Simulation summary

CaNbRh intermetallic (P4/nmm), Zr_Ca center, site fraction 1/8; DFT-LDA (remark: doubtful: it includes the strain energy of another functional's geometry); substitution energy E_sub 0.69 eV
La2Yb2Se5S (Cm); MACE-MPA-0 (machine-learned potential) (remark: doubtful: it relaxed to a cell whose proportions differ from the given one's by over 8%); bulk modulus 46 GPa
CuS2C2O6F6 (P-1), freestanding sheet, 2 ML; r2SCAN+D4 (remark: doubtful); electron effective mass 3.62 m_e
zirconium titanium nickel germanide (ZrTiNi2Ge2) (R3m); HSE06 hybrid DFT; computed band gap 0.81 eV
lanthanum platinum silicide (La3Pt2Si4) (C2/m); DFT-LDA; near-Fermi-level density of states (DOS, window half-width ≈ 0.2 eV) 0.595 states/eV per atom
beta-zinc molybdate, Ag_Zn center, site fraction 1/4; AM05 (remark: doubtful: the moment doesn't fit the electron count, so bands are partly filled on this k-mesh); computed largest spacing between adjacent energy levels near the Fermi level 1.320 eV; computed E_gap (HOMO-LUMO) 0.000 eV [experimental value: undoped ZnMoO4 (P2/c): band gap 3.17 eV (powder, diffuse reflectance)]
NiCuAl intermetallic (Cmcm), (010) surface, 17.6 Å thin film; DFT-LDA (remark: doubtful: it includes the strain energy of another functional's geometry); E_surf 2.24 J/m2
NiCuZnAl intermetallic (P4mm), (110) surface, 6.1 Å thin film; DFT-LDA; work function 4.87 eV
indium zirconium fluoride (InZrF5) (Cm); GGA-PBEsol; crystal density 3.389 g/cm3; mean nearest-neighbour (NN) spacing 2.086 Å; average distance between Zr and its 6 nearest neighbours 2.020 Å
SrZrO3 (C2/m), neutral Zr interstitial, 40-atom cell; HSE06 hybrid DFT (remark: doubtful: the moment doesn't fit the electron count, so bands are partly filled on this k-mesh); computed largest spacing between adjacent energy levels near the Fermi level 3.065 eV; computed E_gap (HOMO-LUMO) 0.000 eV; net spin magnetic moment per cell 0.999 μ_B; largest on-site spin moment 0.548 μ_B
Co3CuAl4 intermetallic (P2/m), (110) surface, 6.9 Å thin film; HSE06 hybrid DFT (remark: doubtful: it includes the strain energy of another functional's geometry); E_surf 2.00 J/m2
SrBiAs (Cmcm), neutral Bi vacancy, 30-atom cell; DFT-LDA (remark: doubtful: the cells may differ in a second way, such as a distortion that only some of them made, so their differences needn't come from the stated change); near-Fermi-level density of states (DOS, window half-width ≈ 0.4 eV) 0.388 states/eV per atom
Ti5Mn4Co intermetallic (P4/mmm), neutral V_Ti center (site 1 of 3), 40-atom supercell; GGA-PBEsol; near-Fermi-level density of states (DOS, window half-width ≈ 0.4 eV) 0.964 states/eV per atom; spin polarization P close to the Fermi level -29.51 %; net spin magnetic moment per cell 12.19 μ_B; largest on-site spin moment 1.548 μ_B
IrPdZnSn intermetallic (I-4m2), (100) surface, 10.3 Å thin film; GGA-PBEsol; work function 4.63 eV
Ga5Al3As4Sb4 (Cm), neutral V_As center (site 2 of 4), 32-atom supercell; HSE06 hybrid DFT; computed E_gap (HOMO-LUMO) 0.000 eV
Pd6CuZn2 (Fmmm), (100) surface, 6.0 Å film; PET-OMAD-S (machine-learned potential); E_surf 1.69 J/m2
Ni3Cu intermetallic (Pmm2), Au_Ni center (site 1 of 3), site fraction 1/24; r2SCAN meta-GGA; near-Fermi-level density of states (DOS, window half-width ≈ 0.4 eV) 1.060 states/eV per atom; spin polarization P close to the Fermi level -69.17 %; net spin magnetic moment per cell 14.63 μ_B; largest on-site spin moment 0.755 μ_B
radium calcium arsenide (RaCa2As2) (P-3m1), (11-20) surface, 9.7 Å thin film; PET-MAD-S 1.6+D3(BJ) (machine-learned potential); E_surf 0.86 J/m2
Bi2SeO6(110) surface (Ccce), 8.0 Å thin film; HSE06 hybrid DFT; E_vac − E_VBM 7.49 eV
gallium(II) sulfide (GaS) (R-3m), Cr_S center, x_Cr = 25%; HSE06 hybrid DFT (remark: doubtful: the moment doesn't fit the electron count, so bands are partly filled on this k-mesh); computed E_gap (HOMO-LUMO) 0.000 eV; net spin magnetic moment per cell 2.8 μ_B; largest on-site spin moment 3.066 μ_B
RuCu2Al6 intermetallic (P-3m1), (10-10) surface, 10.5 Å thin film; optB88-vdW; near-Fermi-level density of states (DOS, window half-width ≈ 0.2 eV) 0.454 states/eV per atom
CoAl5 intermetallic (P-3m1), (10-10) surface, 7.3 Å thin film; HSE06 hybrid DFT; net magnetic moment μ 0.27 μB/atom
vanadium hafnium titanium oxide (V4HfTiO10) (Amm2), N_O center (next to 1 Hf and 2 V), site fraction 1/30; HSE06 hybrid DFT; computed largest spacing between adjacent energy levels near the Fermi level 2.171 eV; computed E_gap (HOMO-LUMO) 2.171 eV; net spin magnetic moment per cell 23 μ_B; largest on-site spin moment 1.645 μ_B
Ga3AlP2Sb2(11-20) surface (P3m1), 4.1 Å thin film; HSE06 hybrid DFT; E_vac − E_VBM 5.81 eV
Zr4InSiC2 (P-6m2); PET-OMat-S (machine-learned potential); G_VRH 76.47 GPa; Young's modulus (Voigt–Reuss–Hill average) 190.1 GPa; C11 222.9 GPa; C12 76.26 GPa; C13 68.65 GPa; C33 235.4 GPa
Ga3AlNP3 (P3m1), neutral Ga_i center, 32-atom supercell; BEEF-vdW (remark: doubtful); net spin magnetic moment per cell 0.112 μ_B; largest on-site spin moment 0.025 μ_B
barium cuprate (BaCuO2) (P4/mmm), neutral V_Cu center, 32-atom supercell; HSE06 hybrid DFT; near-Fermi-level density of states (DOS, window half-width ≈ 0.4 eV) 0.121 states/eV per atom
NbMoWCrN2 (P4mm); GGA-PBEsol; net magnetic moment μ 0.27 μB/atom
D03 Fe3Ge; r2SCAN meta-GGA; near-Fermi-level density of states (DOS, window half-width ≈ 0.2 eV) 0.782 states/eV per atom; average electron speed at the Fermi level 3.633 10⁵ m/s; spin polarization P close to the Fermi level -51.66 %; largest on-site spin moment 2.705 μ_B [experimental value: Fe3Ge (Pm-3m): ordered moment 2.2 μB (for Fe, magnetization and Mossbauer spectroscopy)]
BaSrIrAl intermetallic (Cm); GGA-PBEsol; bulk modulus 24 GPa
Ti6CSb2 (P-62m), B_C center, site fraction 1/6; DFT-LDA; near-Fermi-level density of states (DOS, window half-width ≈ 0.4 eV) 0.906 states/eV per atom
bismuth gallium oxide (BiGaO3) (Pnma), neutral V_Ga center, relative to the pure elements, supercell of 40 atoms; r2SCAN meta-GGA (remark: doubtful); formation energy E_f 6.28 eV